* MnTiSe4 [P2/m]: rev-vdW-DF2 formation enthalpy -0.79 eV/atom
* BiTe [F-43m]: RPA@r2SCAN total energy with respect to the NaCl-type structure 367.5 meV atom⁻¹
* SnSi4O9 [C2]: DFT (r2SCAN) formation enthalpy -2.68 eV/atom
* SnIn3Ni12 [P4/mmm]: r2SCAN+rVV10 calculated band-gap energy 0.00 eV
* Nb2Se [P4/nmm], -2% biaxial strain in the (001) plane: GFN1-xTB (tight binding) (remark: doubtful: it relaxed to a cell whose proportions differ from the given one's by over 8%) DOS near EF (about ±0.2 eV) 1.173 states/eV per atom, energy relative to the unstrained structure 5.885 meV atom⁻¹, half-trace of the in-plane stress tensor (compression negative) -2.878 GPa
* lithium orthotantalate [Pm]: PET-OMat-S (machine-learned potential) cell volume per atom 12.4 Å³ per atom; vs experimental value: Li3TaO4 (C2/c): volume 9.43 Å³/atom (293 K, diffraction)
* BAl6P2As5 [Imm2], +1% biaxial strain in (001), no Poisson relaxation: DFT (r2SCAN) electron effective mass m* 0.34 mₑ
* Ni2PtCo6 [P-3m1]: PBEsol+SOC total magnetic moment per atom 1.26 Bohr magnetons per atom
* Sn3TiS4Te4 [C2]: DFT-PBEsol cell volume per atom 26.5 Å³ per atom
* Ho2CN2O2 [P-3m1], at p = 5 GPa: TASK highest spin magnetic moment among all atomic sites 3.877 μB
* ordered Cs0.75Rb0.25Cl [Im-3m]: DFT-PBEsol cell volume per atom 32.8 Å³ per atom
* Ti4SrBa3O10 [I4/mmm]: MACE-MPA-0 (machine-learned potential) bulk modulus B 114 GPa
* α-cristobalite silica: DFT (LDA) cell volume per atom 13.8 Å³ per atom; vs experimental value: volume 14.35 Å³/atom (diffraction)
* lanthanum antimonide [P6_3/mmc]: RPA@r2SCAN relative total energy (Pm-3m phase taken as zero) -47.33 meV atom⁻¹
* Al3TaTi2 [Cmmm]: mBEEF DOS near EF (about ±0.2 eV) 0.608 states/eV per atom
* tin selenide [P-6m2]: DFT (LDA) formation enthalpy -0.31 eV/atom; vs experimental value: SnSe (SOL-B): formation enthalpy -22.6 kcal/mol, or -0.49 eV/atom (298 K)
* InAuMn [I4mm]: DFT-PBEsol Poisson's ratio from the Hill-averaged bulk and shear moduli 0.357, longitudinal sound speed in the polycrystalline material 3.341 km s⁻¹, speed of sound (shear waves, polycrystal) 1.578 km s⁻¹, Debye temperature from elastic constants 204.4 K
* InCuSbS4 [Imma]: r2SCAN+D4 cell volume per atom 21.0 Å³ per atom
* KZnN3O6 [R3]: DFT-PBEsol modulus of rigidity (Hill average) 17.97 GPa, isotropic Young's modulus in the Voigt–Reuss–Hill (VRH) scheme 46.04 GPa, c11 56.85 GPa, c12 19.43 GPa, c13 25.52 GPa
* Bi2AuPd [P-3m1], at p = 2 GPa: DFT-PBEsol cell volume per atom 23.1 Å³ per atom
* SnGe4S2Te3 [I4mm]: hybrid DFT (HSE06) calculated min. direct gap 0.394 eV
* boron sulfide [P3_121]: MACE-MPA-0+D3(BJ) (machine-learned potential) c44 25.95 GPa, Poisson's ratio from the Hill-averaged bulk and shear moduli 0.231, longitudinal sound speed in the polycrystalline material 5.033 km s⁻¹, speed of sound (shear waves, polycrystal) 2.976 km s⁻¹, Debye temperature from elastic constants 375.7 K
* Ca2ScSbO6 [Fm-3m]: DD-RSH-CAM calculated band-gap energy 6.81 eV
* zirconia [Pnma], at p = 3 GPa: DFT-PBEsol distance from oxygen to the furthest atom in its first coordination sphere 2.111 Å, ΔV/V0 -2.382 %